{"formula": "MoCu3Te4", "sg": "P-43m", "xc": "DFT-r2SCAN", "density of states N(E) averaged over approximately EF ± 0.4 eV [states/eV per atom]": 0.701}
{"formula": "orthorhombic Pd3S", "sg": "Cmcm", "case": "(1 0 0) surface, 7.3 Å thick film", "xc": "DFT-r2SCAN", "workfunction [eV]": 4.14}
{"formula": "tetragonal NbCs2SeCl5", "sg": "I4mm", "case": "(1 0 0) surface, 14.6 Å thick film", "xc": "DFT-PBEsol", "theoretical lowest direct bandgap [eV]": 1.600}
{"formula": "HfZrBi", "sg": "I4mm", "case": "(110) surface, 10.6 Å film", "xc": "HSEsol+SOC", "density of states N(E) averaged over approximately EF ± 0.2 eV [states/eV per atom]": 0.770}
{"formula": "trigonal CuCoRhIr", "sg": "P3m1", "case": "Ni on the Co site (Ni_Co), 1 in every 9 substituted", "xc": "BEEF-vdW", "density of states N(E) averaged over approximately EF ± 0.4 eV [states/eV per atom]": 0.983, "spin polarisation near the Fermi level [%]": -4.01, "total spin magnetic moment of the cell [μB]": 26.36, "largest single-site spin moment (m_max) [μB]": 1.895}
{"formula": "monoclinic Cu11Sb3", "sg": "Pm", "case": "neutral Sb antisite on the Cu site (Sb_Cu) (site 1 of 11), in the copper-rich limit, using a cell of 28 atoms", "xc": "DFT (LDA)", "remark": "doubtful: it includes the strain energy of another functional's geometry", "ΔEf [eV]": 1.02}
{"formula": "tetragonal GaZnHf4", "sg": "P4/mcc", "case": "Si on the Ga site (Si_Ga), 1 in every 4 substituted", "xc": "DFT-r2SCAN", "length of lattice vector a [Å]": 6.714, "unit cell dimension c [Å]": 5.147, "avg. dopant–NN distance (10 neighbors) [Å]": 2.772, "relative variation of the volume per atom [%]": -0.528}
{"formula": "rhombohedral SnY2N", "sg": "R-3m", "case": "(11-20) surface, 7.0 Å thick film", "xc": "DFT-PBEsol", "workfunction [eV]": 3.01}
{"formula": "Pd2In3", "case": "(100) film, about 11 Å thick, with Mg for the outermost In", "xc": "DFT-r2SCAN", "workfunction [eV]": 3.72}
{"formula": "InAlAs2", "sg": "Amm2", "case": "Sn substituting for In (8-fold site), 1 in 12", "xc": "MS-PBEl", "density of states N(E) averaged over approximately EF ± 0.4 eV [states/eV per atom]": 0.335}
{"formula": "cubic CuPtScMg", "sg": "F-43m", "case": "Pd on the Pt site (Pd_Pt), 1 in every 8 substituted", "xc": "r2SCAN+rVV10", "density of states N(E) averaged over approximately EF ± 0.4 eV [states/eV per atom]": 0.534}
{"formula": "hexagonal GaZr2", "sg": "P63/mmc", "case": "neutral vacancy on the Zr sublattice (V_Zr) (14-fold site), 36-site supercell", "xc": "DFT-PBEsol", "density of states N(E) averaged over approximately EF ± 0.4 eV [states/eV per atom]": 0.876}
{"formula": "tetragonal CuAg3La4", "sg": "P4/mmm", "case": "(1 1 0) surface, 13.1 Å thick film", "xc": "DFT-r2SCAN", "average nearest-neighbour interatomic distance [Å]": 3.101, "film thickness measured between the outermost atomic centers [Å]": 10.90, "shortest nearest-neighbor distance [Å]": 2.943}
{"formula": "K3HSe2O8", "sg": "C2/m", "experimental value": "K3HSe2O8 (C2/c): volume 15.53 Å³/atom (diffraction)", "xc": "DFT-r2SCAN", "volume [Å³/atom]": 15.4}
{"formula": "SnNiTiS3", "case": "As on the Sn site (As_Sn) in a sheet, 1 in every 6 substituted", "xc": "DFT-r2SCAN", "length of lattice vector a [Å]": 3.525, "lattice parameter b [Å]": 9.597, "thickness between the outermost atoms [Å]": 6.109, "avg. dopant–NN distance (3 neighbors) [Å]": 2.602, "per-atom area change ΔA/A0 [%]": 0.383}
{"formula": "monoclinic AuNaS2O8", "sg": "P21/c", "case": "neutral interstitial S (S_i), relative to the pure elements, supercell of 48 atoms", "xc": "MACE-MPA-0 (machine-learned potential)", "ΔEf [eV]": 1.50}
{"formula": "tetragonal AgPtY2", "sg": "P4/mmm", "case": "(1 1 0) surface, 9.9 Å thick film", "xc": "DFT-HSE06", "remark": "doubtful", "density of states N(E) averaged over approximately EF ± 0.2 eV [states/eV per atom]": 0.603}
{"formula": "orthorhombic InNi2Te", "sg": "Pbcm", "case": "(1 0 0) surface, 7.9 Å thick film", "xc": "HSE12", "theoretical band gap Eg [eV]": 0.00}
{"formula": "monoclinic Al8RuOs2Fe", "sg": "Pm", "xc": "DFT-r2SCAN", "formation energy per atom [eV atom⁻¹]": -0.47}
{"formula": "Cr12Sn3Si", "sg": "Fm-3", "xc": "DFT-HSE06", "formation energy per atom [eV atom⁻¹]": 0.97}
{"formula": "orthorhombic GaCo2Y2", "sg": "Cmmm", "case": "(1 0 0) surface, 7.4 Å thick film", "xc": "DFT-PBEsol", "density of states N(E) averaged over approximately EF ± 0.2 eV [states/eV per atom]": 0.973, "spin polarisation near the Fermi level [%]": -19.69, "largest single-site spin moment (m_max) [μB]": 0.582}
{"formula": "L10 FeNi", "sg": "P4/mmm", "case": "Ag on the Fe site (Ag_Fe), 1 in every 16 substituted", "xc": "MACE-MPA-0 (machine-learned potential)", "energy of substitution [eV]": 1.25}
{"formula": "hexagonal SnRh2Ba", "sg": "P63/mmc", "case": "(10-10) surface, 11.8 Å thick film", "xc": "DFT-r2SCAN", "average nearest-neighbour interatomic distance [Å]": 2.741, "film thickness measured between the outermost atomic centers [Å]": 10.38, "shortest nearest-neighbor distance [Å]": 2.586}
{"formula": "tetragonal TaZrAlO6", "sg": "P42nm", "case": "(1 0 0) surface, 4.7 Å thick film", "xc": "DFT-r2SCAN", "electron affinity [eV]": 3.75}